NaMnO2 (space group P-1)
functional: SCAN
highest spin magnetic moment among all atomic sites: 3.583 μ_B
measured: ordered moment 2.92 μB (for Mn, neutron powder diffraction)

KGdIr2S6 (space group P4/mmm, tetragonal)
functional: PW91+U
density of states N(E) averaged over approximately EF ± 0.2 eV: 0.890 states/eV per atom
spin polarisation near the Fermi level: -1.21 %

VMo3Te2S6 (space group Pm, monoclinic), -0.8% uniaxial strain along [100]
functional: r2SCAN+D3(BJ)
distance from S to its farthest first-shell neighbor: 2.538 angstrom
strain averaged over the two transverse directions: 0.272 %

ordered Ga0.5Al0.5N (space group P3m1, trigonal)
functional: HSE06@PBE
theoretical bandgap: 4.2 eV

PtCo2NiSi8 (space group R3m, rhombohedral)
functional: PET-OMat-S (machine-learned potential)
frequency of the lowest Γ-point optical mode (negative values denote imaginary frequencies): 54.12 1/cm

Na2PbSiO4 (space group Pmmm, orthorhombic)
functional: r²SCAN
density of states N(E) averaged over approximately EF ± 0.2 eV: 0.185 states/eV per atom

Zr4CSb4 (space group I4/mmm, tetragonal)
functional: MACE-MPA-0 (machine-learned potential)
V/N: 30 Å3/atom

ScGaO3 (space group C2/m, monoclinic)
functional: r²SCAN
theoretical bandgap: 3.9 eV

HfSTe, atomically thin sheet
functional: PBEsol
work function: 4.7 eV

GaTaC2 (space group R3m, rhombohedral)
functional: PBE
remark: without LO-TO splitting
highest Γ-point phonon frequency: 765 1/cm

CdHg5Te6 (space group C2, monoclinic)
functional: PBE
V/N: 34 Å3/atom

InAl2Sb2As (space group P3m1, trigonal)
functional: PBEsol+D3(BJ)
remark: doubtful: the gap is so narrow that the bands may be inverted
average electron effective mass: 0.03 m_e

FeSi (space group P63/mmc, hexagonal), started as wurtzite
functional: SevenNet-l3i5 (machine-learned potential)
E_form: 0.0 eV atom⁻¹
measured: FeSi (P213): formation enthalpy -0.416 eV/atom (298 K, listed as formation energy)

SnAg2Cu (space group Fm-3m, cubic), at 12 GPa
functional: LDA
V/N: 15 Å3/atom

β-GaAlO3, -3% biaxial strain in the (001) plane, other dimensions held
functional: PET-OMat-S (machine-learned potential)
strain energy Es: 25.48 meV per atom
average in-plane stress (tensile positive): -13.92 GPa

ZnSnN2 (space group R-3m, rhombohedral), on the lattice of ZnGeN2
functional: PBEsol
frequency of the lowest Γ-point optical mode (negative values denote imaginary frequencies): 151.9 1/cm